Calculated properties

Compound	Space group	Theory	Remark	Mean atomic volume [Å³/atom]	experimental value
Zr2CO	R-3m	GGA-PBEsol	-	12.4	-
ordered TaW0.5Mo0.5	Fm-3m	GGA-PBEsol	-	16.4	-
CoS (cobalt monosulfide)	P4/nmm	LDA	doubtful	14.4	CoS (P63/mmc): volume = 12.66 Å³/atom (diffraction)
Ca2Co3Au	R-3m	GGA-PBEsol	-	16.2	-